How well do first-principles methods describe Ba4Fe3S6F4 (Pnma)?

### Volume
| source | value | notes |
|---|---|---|
| r2SCAN | 21.25 Å³/atom | calculated |
| experiment | 21.15 Å³/atom | 293 K, diffraction |